K2ZrF6 (C2/c): theory against experiment

### Volume
| source | value | notes |
|---|---|---|
| r2SCAN+SOC | 14.37 Å³/atom | calculated |
| PBE | 15.27 Å³/atom | calculated |
| HSE06 | 14.8 Å³/atom | calculated |
| r2SCAN+rVV10 | 14.03 Å³/atom | calculated |
| PBEsol | 14.38 Å³/atom | calculated |
| r2SCAN | 14.37 Å³/atom | calculated |
| PET-MAD-S 1.6 (machine-learned potential) | 14.31 Å³/atom | calculated |
| SevenNet-l3i5 (machine-learned potential) | 15.28 Å³/atom | calculated |
| measured | 14.49 Å³/atom | 295 K, diffraction |

### Density
| source | value | notes |
|---|---|---|
| HSE06 | 3.533 g/cm³ | calculated |
| PBEsol | 3.67 g/cm³ | calculated |
| r2SCAN+rVV10 | 3.73 g/cm³ | calculated |
| PBE | 3.42 g/cm³ | calculated |
| r2SCAN | 3.64 g/cm³ | calculated |
| measured | 3.58 g/cm³ | 293 K |
| measured | 3.48 g/cm³ | monoclinic, 293 K |